DFT results

When HfTi$_{3}$AlN$_{3}$ (space group P$\bar{3}$m1, trigonal) (+3.6% uniaxial strain along [0001]) is calculated with DFT-HSE06, the calculated band-gap energy is 0.00 eV.
We ran PW91 on RhCuAl$_{4}$ (space group I422, tetragonal) and found that its calculated band-gap energy is 0.00 eV.
We ran PW91 on TaWN (space group P3m1) (on the lattice of TaWC) and found that its calculated band-gap energy is 0.00 eV.
When γ-Si$_{3}$N$_{4}$ (space group Fd$\bar{3}$m, cubic) is calculated with HSE06@PBE, the calculated band-gap energy is 4.70 eV. Experimentally, Si3N4 (Fd-3m) has a band gap of 4.85 eV (powder, soft X-ray emission and absorption).
When a two-dimensional crystal of In$_{3}$GaTe$_{2}$Se$_{2}$ is calculated with DFT-HSE06, the calculated band-gap energy is 2.09 eV.
When NiAl5 (space group P4/mmm) is calculated with DFT-PBEsol, the calculated band-gap energy is 0.00 eV.
When BiSbTe$_{2}$ (space group P3m1, trigonal) is calculated with PBE+D3(BJ) (remark: doubtful: the gap is so narrow that the bands may be crossed or inverted), the calculated band-gap energy is 0.04 eV.
We ran DFT-r2SCAN on MnV2RuO6 (space group R3) and found that its calculated band-gap energy is 0.00 eV.
We ran SCAN on Hf$_{3}$VCN$_{3}$ (space group Amm2, orthorhombic) (on the lattice of Ti3VCN3) and found that its calculated band-gap energy is 0.00 eV.
When LaGaO$_{3}$ (space group Imma, orthorhombic) (+1.5% uniaxial strain along [001], other dimensions held) is calculated with DFT-HSE06, the calculated band-gap energy is 4.71 eV. In the lab, unstrained LaGaO3 (Pnma) shows a band gap of 4.4 eV.
We ran DFT-PBEsol on NiAs-type PtBi (space group P63/mmc) (at 4.5 GPa) and found that its calculated band-gap energy is 0.00 eV. In experiments on PtBi (B8_1, P63/mmc) at ambient pressure, the band gap is 0 eV (a metal, no gap).
We ran rev-vdW-DF2 on ordered W$_{0.5}$Mo$_{0.5}$S$_{2}$ (space group P$\bar{6}$m2, hexagonal) (+0.5% uniaxial strain along [0001]) and found that its calculated band-gap energy is 0.90 eV. In the lab, unstrained W0.5Mo0.5S2 (alloy, P63/mmc) shows a band gap of 1.4 eV (photoluminescence at ambient conditions).
When WGe$_{2}$ (space group I4/mmm, tetragonal) (at 4.5 GPa) is calculated with DFT-r2SCAN, the calculated band-gap energy is 0.00 eV.
We ran AM05 on wurtzite AlP (space group P6$_{3}$mc, hexagonal) (on the lattice of GaP) and found that its calculated band-gap energy is 1.88 eV. As measured, unstrained AlP (F-43m) has a band gap of 2.4 eV (300 K).
When Mg$_{6}$CdZnO$_{8}$ (space group P2/m, monoclinic) (+1.5% biaxial strain in the (010) plane) is calculated with DFT-PBEsol, the calculated band-gap energy is 2.53 eV.
We ran HSE06@PBE on SnCdS$_{2}$ (space group Cm, monoclinic) (on the lattice of SnZnS2) and found that its calculated band-gap energy is 1.42 eV.